Within HSE, SrCu$_{2}$BiF$_{8}$ (space group P$\bar{1}$) is found to have a maximum local spin moment of 0.441 μ_B.
Cr$_{4}$NiGaC$_{2}$ (space group P$\bar{6}$m2) (+1.5% uniaxial strain along [11-20]) was studied in PET-OMat-S (machine-learned potential), where its E$_{strained}$ − E$_{unstrained}$ equals 2.006 meV atom⁻¹ and its applied uniaxial stress (σ > 0 for tension) equals 3.933 GPa.
La$_{4}$SiGe$_{3}$ (space group Cm) was studied in r²SCAN, where its E$_{form}$ equals -0.9 eV atom⁻¹.
Within DD-r2SCANH, 21H-SiC (-2% biaxial strain in the (0001) plane) is found to have a calculated band gap of 2.8 eV. As measured, unstrained SiC (hexagonal, P63mc) has a band gap of 3.26 eV.
MgIn$_{2}$SnN$_{4}$ (space group I$\bar{4}$2m) was studied in PET-OMat-S (machine-learned potential), where its bulk modulus B equals 118 GPa.
9R-BaSiO$_{3}$ (+1.5% biaxial strain in the (0001) plane) was studied in HSE, where its calculated E$_{g}$ (direct) equals 5.266 eV, its hole eff. mass (directional harmonic avg.) equals 1.788 mₑ and its average in-plane normal stress (+ tensile, − compressive) equals 5.054 GPa.
Hf$_{6}$NiPt (space group Pm$\bar{3}$) was studied in LDA, where its volume equals 18 Å³ per atom.
Within PET-OMAD-S (machine-learned potential), Ta$_{5}$Nb$_{2}$ (space group I4/mmm) (-4.5% biaxial strain in the (001) plane) is found to have an E$_{strained}$ − E$_{unstrained}$ of 41.55 meV atom⁻¹ and an average in-plane normal stress (+ tensile, − compressive) of -10.71 GPa.
Ti5In2 (space group C2/m) was studied in TM, where its near-Fermi-level density of states (DOS, window half-width ≈ 0.2 eV) equals 0.988 states/eV per atom.
CsCl-type CoFe (+4.5% biaxial strain in the (110) plane) was studied in WC, where its net magnetic moment μ equals 2.3 Bohr magnetons per atom. Experimentally, unstrained CoFe (CuZn type, Pm-3m) has a saturation moment per atom of 2.35 μB (0 K, ordered state).
alpha-Ga2O3 (space group R-3c) (-1.2% biaxial strain in the (10-10) plane) was studied in r²SCAN, where its E$_{strained}$ − E$_{unstrained}$ equals 3.637 meV atom⁻¹ and its average in-plane normal stress (+ tensile, − compressive) equals -4.863 GPa.
Within MACE-MPA-0 (machine-learned potential), WTeO6 (space group P3) is found to have a bulk modulus B of 75 GPa.
Within TM, Mg$_{2}$ScVO$_{6}$ (space group R3) is found to have a volume of 10 Å³ per atom.
Within LDA, YNi$_{2}$P$_{2}$ (space group Fddd) (on the lattice of YNi2B2) is found to have a calculated band gap of 0.0 eV.
Within HSE, chalcopyrite MgSiAs2 (space group I-42d) (-3% biaxial strain in the (100) plane) is found to have a c-axis length of 10.37 angstrom, a ρ of 3.722 g/cm³, a mean nearest-neighbor separation of 2.396 angstrom, a shortest Mg nearest-neighbour distance of 2.589 angstrom, a maximum first-shell Mg–neighbour separation r$_{max}$ of 2.597 angstrom and a strain perpendicular to the (100) plane of 2.805 %. In experiments on unstrained MgSiAs2 (I-42d), a = 5.908, c = 10.6 Å.
Cs$_{2}$LiInCl$_{6}$ (space group Fm$\bar{3}$m) (on the lattice of Cs2LiFeCl6) was studied in WC, where its m$_{e}$* equals 0.48 mₑ.
Within MACE-MPA-0 (machine-learned potential), InGa6As7 (space group R3m) (remark: without LO-TO splitting) is found to have a highest Γ-point phonon frequency of 251 1/cm.
Ca$_{5}$In (space group C2/m) was studied in r²SCAN, where its ρ equals 2.325 g/cm³, its mean nearest-neighbor separation equals 3.416 angstrom, its lattice parameter a equals 13.56 angstrom, its b lattice parameter equals 4.176 angstrom, its c-axis length equals 8.388 angstrom and its β angle of the conventional unit cell equals 108.6 °.
Mo$_{2}$AuSe$_{4}$ (space group Fd$\bar{3}$m) was studied in LDA (remark: not the ground state), where its net magnetic moment μ equals 0.1 Bohr magnetons per atom.
BiTiF$_{6}$ (space group R$\bar{3}$) (-0.75% uniaxial strain along [0001]) was studied in PBEsol+DMFT, where its largest screened d-shell local moment in the paramagnetic phase equals 0.976 μ_B and its largest instantaneous d-shell moment m$_{inst}$ equals 1.203 μ_B.
BaNiIrSi$_{2}$ (space group I$\bar{4}$m2) (on the lattice of BaPtIrSi2) was studied in SCAN, where its near-Fermi-level density of states (DOS, window half-width ≈ 0.2 eV) equals 0.517 states/eV per atom.
Within optB88-vdW, Ag$_{3}$Zn$_{2}$F$_{7}$ (space group I4/mmm) (remark: doubtful: it includes the strain energy of another functional's geometry) is found to have an E$_{form}$ of -1.9 eV atom⁻¹.
Within OFR2, WCo$_{2}$Pt (space group I$\bar{4}$m2) (spins alternating (100) planes) (remark: doubtful: it includes the strain energy of another functional's geometry) is found to have a relative energy (reference: run with ferromagnetic initial moments) of 58.95 meV per Co atom.
Within LAK, Ge$_{4}$SnS$_{2}$Se$_{3}$ (space group R$\bar{3}$m) is found to have a calculated band gap of 0.0 eV.
Within GGA-PBEsol, SrPd$_{6}$Bi (space group Cmmm) (on the lattice of CaPd6Bi) is found to have a calculated band gap of 0.0 eV.
Within MACE-MPA-0 (machine-learned potential), FeSi$_{2}$ (space group Fm$\bar{3}$m) is found to have a Voigt–Reuss–Hill shear modulus of 22.58 GPa, a Young's modulus (Voigt–Reuss–Hill average) of 64.41 GPa, an energy difference ΔE with respect to the Cmce phase of 104.0 meV atom⁻¹, a ν$_{VRH}$ of 0.426, a polycrystalline P-wave velocity of 6.096 km/s and a transverse acoustic velocity v$_{T}$ in polycrystalline form of 2.183 km/s. As measured, FeSi2 (Cmce) has a Young's modulus of 205 GPa.
titanite-type CaGe$_{2}$O$_{5}$ (space group C2/c) (+3.6% shear strain between [100] and [010]) was studied in rigid-ion Morse (force field), where its E$_{strained}$ − E$_{unstrained}$ equals 2.769 meV atom⁻¹ and its shear stress τ equals 2.070 GPa.
Within HSE, Zr$_{6}$MoCu (space group Pmmm) is found to have an E$_{form}$ of 0.0 eV atom⁻¹.
Within GFN1-xTB (tight binding), HgPb$_{3}$Se$_{2}$Te$_{2}$ (space group Cmmm) (-2.4% biaxial strain in the (010) plane) is found to have a volume of 26 Å³ per atom.
Within vdW-DF, Ni$_{6}$AlS$_{2}$ (space group I4mm) is found to have a near-Fermi-level density of states (DOS, window half-width ≈ 0.2 eV) of 0.600 states/eV per atom.
Within r²SCAN, TiPt$_{7}$ (space group I4/mmm) is found to have an E$_{form}$ of -0.5 eV atom⁻¹.
K$_{4}$CdCl$_{6}$ (space group R$\bar{3}$c) was studied in MACE-MPA-0 (machine-learned potential), where its volume equals 30 Å³ per atom. When it is measured, the volume is 28.19 Å³/atom (diffraction).